r2SCAN gives HgMg3Se3Te (P3m1, #156) an energy of formation of -1.10 eV per atom.

mBEEF gives W2ZnSi3 (P4mm, #99) a volume of 13.6 Å³ per atom.

SevenNet-0 (machine-learned potential) predicts that Ni2Ga2Ge (P-3m1) has a shear modulus (Hill average) of 29.83 GPa, a Young's modulus (Hill average) of 82.99 GPa, an elastic constant C11 of 164.3 GPa, an elastic constant C12 of 109.6 GPa, an elastic constant C13 of 101.5 GPa and an elastic constant C33 of 189.9 GPa.

r2SCAN gives BaCaBi2O4I2 (Amm2) (+1% biaxial strain in the (001) plane) a volume of 23.9 Å³ per atom.

PBEsol gives Pb2MgSnTe4 (R3m) an energy of formation of -0.45 eV per atom.

PBEsol predicts that NbGeAs (I4mm) (remark: without LO-TO splitting) has a top optical phonon of 233 cm⁻¹.

HSE06 gives BaRh2Mg3 (P6/mmm) a lowest optical phonon at the zone centre (negative if imaginary) of 62.32 cm⁻¹.

r2SCAN predicts that potassium aluminate (KAlO2) (Pna2_1, #33) has an energy of formation of -2.80 eV per atom. When KAlO2 (Pbca) is measured, the formation enthalpy is -1141 kJ/mol, or -2.956 eV/atom (298 K).

HSE06 predicts that Ag2HgGeS3Te (Cm, #8) (under biaxial strain of +1.5% in the (001) plane) has a calculated smallest direct gap of 0.878 eV, an energy relative to the unstrained cell of 1.788 meV/atom and a mean in-plane stress, positive in tension of 0.726 GPa.

PBEsol gives BaSnF6 (R-3m) (-1% uniaxial strain along [11-20]) (remark: without LO-TO splitting) a top optical phonon of 566 cm⁻¹.

PBEsol gives AgTlSnCl6 (P312, #149) a bulk modulus of 18 GPa.

SevenNet-l3i5 (machine-learned potential) gives Sr2Pt2Si3Ge3 (C2) a volume of 20.1 Å³ per atom.

r2SCAN+rVV10 predicts that Fe2Pt3Mn (C2/m, #12) (remark: not the ground state) has a density of states within about 0.2 eV of the Fermi level of 0.598 states/eV per atom, a spin polarisation near the Fermi level of -48.63 % and a largest spin moment on one atom of 4.007 μB.

PBEsol gives Li5PS (P4/mmm, #123) (uniaxially strained by -0.8% along [001]) a calculated smallest direct gap of 1.994 eV.

HSE06 predicts that SrCaSn2Te2S2 (P2/m, #10) (remark: doubtful: the cell and its end members may not have kept one structure) has an energy of mixing from SrCaSn2Te4 and SrCaSn2S4 in the P2/m structure of 115.4 meV/atom.

r2SCAN predicts that SrCaZnTeO6 (Cm, #8) has a density of 5.660 g/cm³, a mean distance to the nearest neighbour of 2.038 Å, a lattice constant a of 9.606 Å, a lattice constant b of 5.562 Å, a lattice constant c of 5.607 Å and a β of the conventional cell of 125.3 °.

r2SCAN gives Cs2LaBiTe4 (P2/m, #10) a volume of 42.8 Å³ per atom.

r2SCAN gives BaCo2B2 (I4/mmm, #139) a resistivity times mean free path, ρλ (along c) of 35.61 10⁻¹⁶ Ω m².

HISS gives Si5C3Ge2 (I-4m2) a density of states within about 0.2 eV of the Fermi level of 0.070 states/eV per atom.

r2SCAN gives TiNiCuAl (P-6m2) (on the lattice of ZrNiCuAl) a resistivity at 300 K of 99.5 μΩ cm.

HSE06 predicts that Ti2WSi6 (C222, #21) (remark: doubtful: it includes the strain energy of another functional's geometry) has an energy of formation of -0.52 eV per atom.

PBEsol gives Nb6CN2 (P312) (remark: without LO-TO splitting) a top optical phonon of 668 cm⁻¹.

GLLB-SC predicts that Ca3SeC3 (P-6m2) (+2% biaxial strain in the (0001) plane) has a calculated smallest direct gap of 3.320 eV.

rVV10+SOC predicts that TaV2S6 (R-3, #148) has a net moment of 0.25 μB per atom.

LDA gives NaCaCoH6 (F-43m) a calculated band gap of 1.82 eV.

vdW-DF-cx predicts that Mg3Sc (P6_3/mmc, #194) has a density of states within about 0.2 eV of the Fermi level of 0.957 states/eV per atom.

r2SCAN predicts that CdAl2SeTe3 (P1, #1) has an energy of formation of -0.67 eV per atom.

PBEsol gives aluminum niobate (AlNbO4) (P2/c, #13) (under biaxial strain of -1% in the (100) plane) (remark: without LO-TO splitting) a top optical phonon of 831 cm⁻¹.

PBEsol gives In2AlBP4 (I-42m, #121) (remark: doubtful) a static permittivity of 13.5.

r2SCAN predicts that alpha-TiPd has a volume of 15.4 Å³ per atom. In experiments on TiPd (Pm-3m), the volume is 16.08 Å³/atom (diffraction).

r2SCAN predicts that Ti8NbVCo2 (I4/mmm, #139) (under biaxial strain of +3% in the (001) plane) has a density of states within about 0.4 eV of the Fermi level of 1.498 states/eV per atom.

r2SCAN gives BeHg3S4 (P-43m, #215) a volume of 22.6 Å³ per atom.